Crystal, Symmetry, System, Method, Remark, Result, measured
AlCu, No. 187, -, optB88-vdW, doubtful, mean density of states in a window of roughly ±0.4 eV centred on EF 0.229 states/eV per atom, -
In2AlNP2, No. 156, -, DFT (PBEsol), -, bulk modulus K 86 GPa, -
platinum disulfide, No. 164, "2D sheet, 3-layer stack", HSE06 hybrid DFT, -, conduction band minimum below the vacuum level 4.74 eV, -
La3ScGe3, No. 187, -, DFT (PBE), -, VRH shear modulus G 26.60 GPa; Young's modulus (Voigt–Reuss–Hill average) 68.84 GPa; elastic stiffness coefficient c11 95.82 GPa; elastic stiffness coefficient c12 51.07 GPa; elastic stiffness coefficient c13 40.40 GPa; elastic stiffness coefficient c33 62.69 GPa, -
Pd3Zn, No. 194, -, DFT (PBE), -, mean density of states in a window of roughly ±0.2 eV centred on EF 1.067 states/eV per atom, -
Hf4AlGa, No. 97, -, SevenNet-l3i5 (machine-learned potential), -, energy relative to the composition-weighted average of Hf2Ga and Hf2Al in their I4/mcm forms -8.028 meV per atom, -
Zn2SSe, R3m, -, PET-OMAD-S (machine-learned potential), -, formation energy from the elements -0.74 eV per atom, -
tin dioxide, No. 186, -, r²SCAN+D3(BJ), doubtful, hole eff. mass (directional harmonic avg.) 1.873 m0, -
SnSi3O8, No. 3, -, r2SCAN meta-GGA, -, average distance from Sn to its 6 nearest neighbors 2.021 angstrom; average distance from Si to its 6 nearest neighbors 1.807 angstrom, -
CdZnSe2, P3m1, "(11-20) surface, 10.3 Å film", HSE06@PBE, -, ionisation energy 6.31 eV, -
(11-20)-oriented PtNiCuAl2 surface, No. 156, d_slab = 4.1 Å, DFT (PBE), doubtful: it includes the strain energy of another functional's geometry, surface energy 1.37 J/m2, -
BaSnO2, No. 14, -, SevenNet-l3i5 (machine-learned potential), -, cell volume per atom 20.6 Å³/atom, -
GeSiCSn, No. 160, "point defect Ge_i[0], supercell of 28 atoms", TPSS, -, mean density of states in a window of roughly ±0.4 eV centred on EF 0.120 states/eV per atom, -
InGa2N3, No. 156, "point defect Sb_In (site 2 of 2), substituted fraction x = 1/6", DFT (PBEsol), -, a-axis lattice constant 3.281 angstrom; unit cell dimension c 16.46 angstrom; average nearest-neighbor distance at the 4-coordinate dopant site 2.183 angstrom; lattice volume change on a per-atom basis 0.792 %, -
HfSnS4, P-3m1, "In substituting for Sn, 1 in 4", PBE+D3(BJ), -, a-axis lattice constant 3.642 angstrom; unit cell dimension c 11.44 angstrom; average nearest-neighbor distance at the 6-coordinate dopant site 2.609 angstrom; lattice volume change on a per-atom basis -1.072 %, -
LiNaAg2O2, C2/c, -, DFT (PBE), -, a-axis lattice constant 11.24 angstrom; b 6.014 angstrom; unit cell dimension c 5.833 angstrom, -
(11-20)-oriented FeMo2 surface, No. 164, d_slab = 8.7 Å, DFT (PBEsol), -, mean NN distance 2.576 angstrom; slab thickness between the outermost nuclei 6.439 angstrom; closest atom–atom distance 2.576 angstrom, -
Zr3Si3N8, R3, "neutral N interstitial, 28-atom cell", mBJ, doubtful, total magnetic moment per cell 1 μ_B, -
aluminum antimonide, -, "film with its surfaces parallel to the (110) planes, around 9 angstroms thick, outermost antimony swapped out for arsenic", DFT (PBEsol), -, ionisation energy 5.03 eV, -
rock-salt titanium carbide, -, -, PET-OMat-S (machine-learned potential), -, formation energy from the elements -0.87 eV per atom, "formation enthalpy -183.4 kJ/mol, or -0.9504 eV/atom (298 K)"
Ga2AlP3, P3m1, "neutral Al vacancy (site 2 of 2), 48-atom cell", DFT (PBEsol), "doubtful: the moment doesn't fit the electron count, so bands are partly filled on this k-mesh", total magnetic moment per cell 0.826 μ_B; largest local spin magnetic moment μ_spin 0.190 μ_B, -
In2TeSe, No. 186, "2D sheet, layer number N = 1", LDA+SOC, doubtful, conduction band minimum below the vacuum level 4.52 eV, -
(100)-oriented rutile-type silica surface, -, d_slab = 10.5 Å, HSE06@PBE, -, computed band gap 6.69 eV, "bulk SiO2 (P42/mnm): optical gap 8.75 eV (single crystal, 290 K, optical absorption threshold)"
AuCuSn2, No. 164, -, PET-OMat-S (machine-learned potential), -, cell volume per atom 21.6 Å³/atom, -
rhenium trioxide, No. 166, -, DFT (PBE), -, mean density of states in a window of roughly ±0.4 eV centred on EF 0.217 states/eV per atom, -
CuNiSeTe, R3m, "(11-20) surface, 3.7 Å film", DFT (PBEsol), -, surface energy 0.40 J/m2, -
YSc4N5, No. 12, -, PET-OMAD-S (machine-learned potential), without LO-TO splitting, top zone-centre optical mode 623 cm⁻¹, -
Ni, Fm-3m, "In substituting for Ni, 12.5% In", WC, doubtful, total magnetic moment per cell 2.484 μ_B, -
BeZnSTe, Cm, -, DFT (PBEsol), -, formation energy from the elements -0.60 eV per atom, -
Si6C5Ge, No. 25, "point defect In_Si (site 3 of 4), substituted fraction x = 1/24", DFT (PBEsol), -, substitutional energy 2.41 eV, -
GaAlNAs, P3m1, "(11-20) surface, 7.0 Å film", DFT (PBEsol), -, surface energy 0.10 J/m2, -
Ag7Au5In2Sn2, No. 121, -, r²SCAN+D3(BJ), -, mean density of states in a window of roughly ±0.4 eV centred on EF 0.283 states/eV per atom, -